{"formula": "AgAuSc", "sg": "I4mm", "case": "-2% [110] uniaxial strain", "xc": "r²SCAN", "average volume per atom [Å3/atom]": 18.2}
{"formula": "Al4NAs2P", "sg": "I-4", "xc": "vdW-DF3-opt2", "average volume per atom [Å3/atom]": 18.6}
{"formula": "S2SnTe2Ti", "sg": "P3m1", "xc": "r²SCAN+D3(BJ)+SOC", "average volume per atom [Å3/atom]": 25.8}
{"formula": "Mg3RuSc2", "sg": "P4/mmm", "xc": "MACE-MPA-0 (machine-learned potential)", "average volume per atom [Å3/atom]": 21.3}
{"formula": "NNbO2Sr", "sg": "I4cm", "case": "-0.5% [110] uniaxial strain", "xc": "SevenNet-l3i5+D3(BJ) (machine-learned potential)", "average volume per atom [Å3/atom]": 13.4}
{"formula": "AsCaCu", "sg": "P63/mmc", "xc": "MS0", "average volume per atom [Å3/atom]": 20.0}
{"formula": "MgZn3S2Se2", "sg": "R3m", "xc": "GGA-PBEsol", "average volume per atom [Å3/atom]": 21.6}
{"formula": "Heusler HfPd2Sn", "case": "-1.6% (001) biaxial strain", "xc": "BEEF-vdW", "average volume per atom [Å3/atom]": 18.3}
{"formula": "ordered Cs0.5K0.5AgTe", "sg": "P-3m1", "xc": "r²SCAN", "average volume per atom [Å3/atom]": 34.7}
{"formula": "Ir2La2Ni", "sg": "Immm", "case": "+3% (001) biaxial strain", "xc": "GGA-PBEsol", "average volume per atom [Å3/atom]": 21.0}
{"formula": "Ag2CdGeTe4", "sg": "I-42m", "xc": "DFT-LDA", "average volume per atom [Å3/atom]": 30.8}
{"formula": "Nb2Ta5", "sg": "R-3m", "xc": "r²SCAN+D3(BJ)-ATM", "average volume per atom [Å3/atom]": 17.9}
{"formula": "C3NbTaW", "sg": "Fmm2", "xc": "r²SCAN", "average volume per atom [Å3/atom]": 10.9}
{"formula": "ZrMo5", "sg": "P4/mmm", "xc": "GGA-PBEsol", "average volume per atom [Å3/atom]": 16.2}
{"formula": "Mn2TaTi4V3", "sg": "Amm2", "case": "+3% [100] uniaxial strain", "xc": "GGA-PBEsol", "average volume per atom [Å3/atom]": 14.2}
{"formula": "rutile (titanium dioxide)", "xc": "r²SCAN+rVV10", "average volume per atom [Å3/atom]": 10.4, "expt.": "volume = 10.41 Å³/atom (diffraction)"}